Crystal, Symmetry, Case, Method, Remark, Maximum zone-center phonon frequency (no LO-TO splitting) [1/cm], observed
tetragonal CsReO4, I4_1/amd, -, DFT-PBEsol, without LO-TO splitting, 977, -
Sc2Sb2SeTe5, Pm, -, PET-MAD-S 1.6 (machine-learned potential), without LO-TO splitting, 241, -
BaI2, Pnma, -, PBEsol+D3, without LO-TO splitting, 116, -
Mn2Fe5PtB4, Pm, -, PET-OMat-S (machine-learned potential), without LO-TO splitting, 541, -
Hg2PF, R3m, -, SevenNet-l3i5 (machine-learned potential), without LO-TO splitting, 282, -
SnSi5, Imm2, -, GFN1-xTB (tight binding), without LO-TO splitting, 479, -
ZrCoBi, F-43m, -, DFT (LDA), without LO-TO splitting, 229, -
Ge2SSe, R-3m, -, MACE-MPA-0 (machine-learned potential), without LO-TO splitting, 195, -
Mg6LuHf, P-6m2, -, DFT-PBE, doubtful; without LO-TO splitting, 415, -
BaSrTi2O6, P4mm, +1.5% biaxial strain in the (001) plane, DFT-PBEsol, without LO-TO splitting, 743, -
Na2InBC2, P-6m2, -, PET-MAD-S 1.6 (machine-learned potential), without LO-TO splitting, 829, -
In2AsP, P-4m2, -, PET-OMAD-S (machine-learned potential), without LO-TO splitting, 297, -
GeSi3, P2/m, -, DFT-PBEsol, without LO-TO splitting, 495, "Si0.75Ge0.25 (diamond-type random alloy, Fd-3m): highest zone-centre phonon = 502 cm⁻¹ (film, 300 K, Raman scattering)"
YGaPSb, Pmm2, -, PET-OMAD-S (machine-learned potential), without LO-TO splitting, 301, -
Cd2SSe, -, "2D sheet, on the lattice of Sn2SSe", PET-OMat-S (machine-learned potential), without LO-TO splitting, 258, -
CoPd2Au2Cu, Pm, -, PET-OMat-S (machine-learned potential), without LO-TO splitting, 225, -
AlH3, R-3c, at 4.5 GPa, PW91, without LO-TO splitting, 2022, -
wurtzite SiGe, P63mc, -3% uniaxial strain along [11-20], Tersoff (force field), without LO-TO splitting, 465, "Si0.5Ge0.5 (diamond-type random alloy, Fd-3m): highest zone-centre phonon = 490 cm⁻¹ (film, 300 K, Raman scattering)"
Pb2SnTiS6, Pmm2, -, SevenNet-0 (machine-learned potential), without LO-TO splitting, 481, -
breithauptite (NiSb), P63/mmc, -2% uniaxial strain along [0001], MACE-MPA-0 (machine-learned potential), without LO-TO splitting, 267, -
SrAl2SnO6, R32, -, rigid-ion Morse (force field), without LO-TO splitting, 877, -
LiCoSc2, Fm-3m, -, DFT (LDA), "doubtful: differences from other cells or methods may come from unequal k-meshes, smearings or other settings; without LO-TO splitting", 450, -
CdHg3Te4, P-4m2, +4.5% shear strain between [100] and [001], PET-OMat-S (machine-learned potential), without LO-TO splitting, 137, -
ScGa2AlO6, Cm, -, DFT (LDA), without LO-TO splitting, 764, -